Calculated properties

Formula  Symmetry  System  observed  Functional  Real part of the complex refractive index at 589 nm with excitonic effects
AgAlSnS4  I-4  -  -  HSE06+BSE  2.686
wurtzite BeS  -  +2% biaxial strain parallel to (0001), zero out-of-plane strain  -  HSE06+BSE  2.478
Ba1 F1 Na1 Se1  P4/nmm  constrained to the NaBaTeF lattice  -  G0W0+BSE  2.020
As1 Lu1 O4  I4₁/a  -  -  HSE06+BSE  1.990
Hf1 O3 Zn1  R3̄  -  -  HSE06+BSE  2.164
Ag2 In1 O4 Sc1  P3̄m1  -  -  HSE06+BSE  2.459
Zn2SiO4  I-42d  -  Zn2SiO4 (willemite, R-3): refractive index = 1.691 (at 589 nm)  HSE06+BSE  1.809
Mg1 S1  P4₂/mnm  -  Mg1 S1 (Fm-3m): refractive index = 2.271 (at 589 nm, 298 K)  G0W0+BSE  2.029
Ba1 Ca2 O2 Se2 Sr1  P3m1  constrained to the BaSrCa₂O₂S₂ lattice  -  HSE06+BSE  2.299
Al1 B1 N2  R3m  -  -  HSE06+BSE  2.280
3C-SiC  -  +4.5% (111) biaxial strain  unstrained SiC (3C (β), F-43m): refractive index = 2.63 (at 671 nm, approximate)  HSE06+BSE  2.833
zincblende AlN  -  -  AlN (P63mc): refractive index = 2.15 (infrared)  G0W0+BSE  2.162
Ge1 Mg2 O4  Fd3̄m  +1.5% uniaxial strain parallel to [001]  unstrained Ge1 Mg2 O4 (Fd-3m): refractive index = 1.769 (powder, at 589 nm, grain immersion in white light)  G0W0+BSE  1.763
Al1 Ga1 O8 Sb2  P2  -0.5% (001) biaxial strain  -  HSE06+BSE  2.029
Al1 B3 N4  P4̄3m  -1.5% uniaxial strain parallel to [111]  -  HSE06+BSE  2.144
Be2 S3 Se1 Zn2  Cm  -  -  HSE06+BSE  2.566